{"formula": "Mn2GeBr6", "sg": "C2/m", "case": "Cu substituting for Mn, 1 in 8", "xc": "r2SCAN+rVV10", "lattice constant a [Å]": 16.72, "lattice constant b [Å]": 3.882, "lattice constant c [Å]": 7.780, "mean distance from the doped site to its 6 nearest neighbours [Å]": 2.624, "change in volume per atom [%]": -0.387}
{"formula": "In3MgLa3Sr", "sg": "R3m", "xc": "PET-MAD-S 1.6 (machine-learned potential)", "formation energy [eV per atom]": -0.50}
{"formula": "LaScPd6", "sg": "P4/mmm", "case": "neutral Sc-on-La antisite, 32-atom cell, from the pure elements", "xc": "HSE06", "remark": "doubtful: it includes the strain energy of another functional's geometry", "formation energy [eV]": -0.03}
{"formula": "Ti5Si3", "sg": "P6_3/mcm", "xc": "HISS", "density of states within about 0.4 eV of the Fermi level [states/eV per atom]": 0.377}
{"formula": "Al3AgLa12", "sg": "P4/mmm", "case": "V_La^× (site 2 of 5), simulation box of 32 atoms", "xc": "HSE06", "density of states within about 0.4 eV of the Fermi level [states/eV per atom]": 1.042}
{"formula": "Na2PbI4", "sg": "Cmmm", "case": "Ga substituting for Pb, 1 in 4", "xc": "LDA", "remark": "doubtful: the moment doesn't fit the electron count, so bands are partly filled on this k-mesh", "net spin moment of the cell [μB]": 0.772, "largest spin moment on one atom [μB]": 0.238}
{"formula": "RhKRb2Cl6", "sg": "P-3m1", "case": "Te_Cl, 1/18 substitution", "xc": "HSE06", "substitution energy [eV]": 2.54}
{"formula": "Cu2AgCo3", "sg": "P3m1", "xc": "r2SCAN", "volume [Å³ per atom]": 12.2}
{"formula": "NiCo2W", "sg": "I4/mmm", "xc": "LDA", "density of states within about 0.2 eV of the Fermi level [states/eV per atom]": 1.188, "mean Fermi velocity [10⁵ m/s]": 2.197}
{"formula": "L12 SnPd3", "case": "Mo_Sn, 1/8 substitution", "xc": "r2SCAN", "lattice constant a [Å]": 3.991, "mean distance from the doped site to its 12 nearest neighbours [Å]": 2.784, "change in volume per atom [%]": -0.814}
{"formula": "Pb3SnO6", "sg": "R-3", "case": "(11-20) surface, 8.9 Å film", "xc": "HSEsol", "remark": "doubtful: the cells may differ in a second way, such as a distortion that only some of them made, so their differences needn't come from the stated change", "ionization potential [eV]": 6.20}
{"formula": "AgRbI2", "sg": "I-4m2", "xc": "PBEsol", "elastic constant C13 [GPa]": 15.49, "elastic constant C33 [GPa]": 31.71, "elastic constant C44 [GPa]": 5.62, "Poisson's ratio (Hill average)": 0.348, "longitudinal speed of sound in a polycrystal [km/s]": 2.346, "transverse speed of sound in a polycrystal [km/s]": 1.133}
{"formula": "Zn3Cu4", "sg": "R-3", "case": "Al_Zn, 1/12 substitution", "xc": "HSE06", "density of states within about 0.4 eV of the Fermi level [states/eV per atom]": 0.219}
{"formula": "ZrFe6Ge4(0001) surface", "sg": "R-3m", "case": "13.1 Å thick film", "xc": "PET-OMat-S (machine-learned potential)", "remark": "not the ground state", "surface energy [J/m²]": 1.33}
{"formula": "Fe3O4", "sg": "Amm2", "case": "Ni substituting for Fe (site 1 of 2), 1 in 18", "xc": "HSE06", "remark": "doubtful: the cells may be in different spin or electronic states, so their differences needn't come from the stated change", "density of states within about 0.4 eV of the Fermi level [states/eV per atom]": 0.002, "largest spin moment on one atom [μB]": 4.124}
{"formula": "ramsdellite-type TiO2", "case": "Ag_Ti, 1/8 substitution", "xc": "PBEsol", "remark": "doubtful", "theoretical widest gap near the Fermi level [eV]": 1.227, "experiment": "undoped TiO2 (phase not stated): band gap = 3.3 eV"}
{"formula": "Mn2V2O7", "sg": "P-1", "case": "neutral V-on-Mn antisite, 66-atom cell", "xc": "HSE06", "remark": "doubtful", "theoretical widest gap near the Fermi level [eV]": 1.090, "experiment": "undoped Mn2V2O7 (beta, monoclinic thortveitite-like, C2/m): band gap = 1.75 eV (powder, UV-vis diffuse reflectance)"}
{"formula": "r-Al2Ti", "case": "Pd_Al (next to 8 Al and 4 Ti), 6.25% Pd doping", "xc": "PBEsol", "density of states within about 0.4 eV of the Fermi level [states/eV per atom]": 0.486}
{"formula": "Ru6V5Mg", "case": "(001)-oriented slab, t_film ≈ 13 Å, surface ∥ parent {110}_cubic, outermost Ru → Os", "xc": "vdW-DF3-opt1", "work function [eV]": 5.17}
{"formula": "VMo4Si3", "sg": "I4/mcm", "xc": "r2SCAN", "lattice constant a [Å]": 9.608, "lattice constant c [Å]": 4.813, "density [g/cm³]": 7.759, "mean distance to the nearest neighbour [Å]": 2.506, "shortest distance between two atoms [Å]": 2.406}
{"formula": "ordered Rb2Se0.5Te0.5(11-20) surface", "sg": "R-3m", "case": "5.8 Å thick film", "xc": "PET-MAD-S 1.6 (machine-learned potential)", "surface energy [J/m²]": 0.22}
{"formula": "MnKCl3", "sg": "P4/mbm", "xc": "PET-OMat-S (machine-learned potential)", "remark": "not the ground state", "shear modulus (Hill average) [GPa]": 14.48, "Young's modulus (Hill average) [GPa]": 37.78, "elastic constant C11 [GPa]": 46.47, "elastic constant C12 [GPa]": 20.37, "elastic constant C13 [GPa]": 25.94, "elastic constant C33 [GPa]": 55.26}
{"formula": "Sn2GeSi", "sg": "P-6m2", "case": "Sb substituting for Si, 1 in 8", "xc": "r2SCAN", "remark": "doubtful", "density of states within about 0.4 eV of the Fermi level [states/eV per atom]": 0.183}
{"formula": "ordered MgSe0.5Te0.5", "sg": "R-3m", "xc": "LDA", "theoretical band gap [eV]": 0.34}
{"formula": "Cd2Mg2CsAs3", "sg": "Pmmm", "case": "Zn_Cd, 1/8 substitution", "xc": "r2SCAN", "substitution energy [eV]": -0.10}
{"formula": "α-SnO", "sg": "P4/nmm", "case": "Tl_Sn, 1/16 substitution", "xc": "r2SCAN+rVV10", "lattice constant a [Å]": 3.784, "lattice constant c [Å]": 4.770, "mean distance from the doped site to its 4 nearest neighbours [Å]": 2.551, "change in volume per atom [%]": -0.328}
{"formula": "InPt2Sc2", "sg": "P4/mbm", "case": "In_Sc^×, 30-atom host supercell, chemical potentials taken from the elemental phases", "xc": "HSE06", "remark": "doubtful: it includes the strain energy of another functional's geometry", "formation energy [eV]": 1.63}
{"formula": "Ni3Co5B4", "sg": "Amm2", "xc": "PBEsol", "theoretical band gap [eV]": 0.00}
{"formula": "ScGeSbTe4", "sg": "P1", "case": "V_Te^× (next to 1 Ge, 1 Sb and 2 Sc), simulation box of 28 atoms", "xc": "HSE12", "theoretical widest gap near the Fermi level [eV]": 0.322, "theoretical gap between filled and empty levels [eV]": 0.322}
{"formula": "ZnFeTi4(110) surface", "sg": "P4/mmm", "case": "6.2 Å thick film", "xc": "SevenNet-l3i5 (machine-learned potential)", "surface energy [J/m²]": 1.45}
{"formula": "orthorhombic perovskite CrCaO3(001) surface", "case": "10.5 Å thick film", "xc": "r2SCAN", "remark": "not the ground state", "net magnetic moment [μB per atom]": 0.40}
{"formula": "MgYIr4", "sg": "F-43m", "xc": "r2SCAN", "density of states within about 0.4 eV of the Fermi level [states/eV per atom]": 0.754}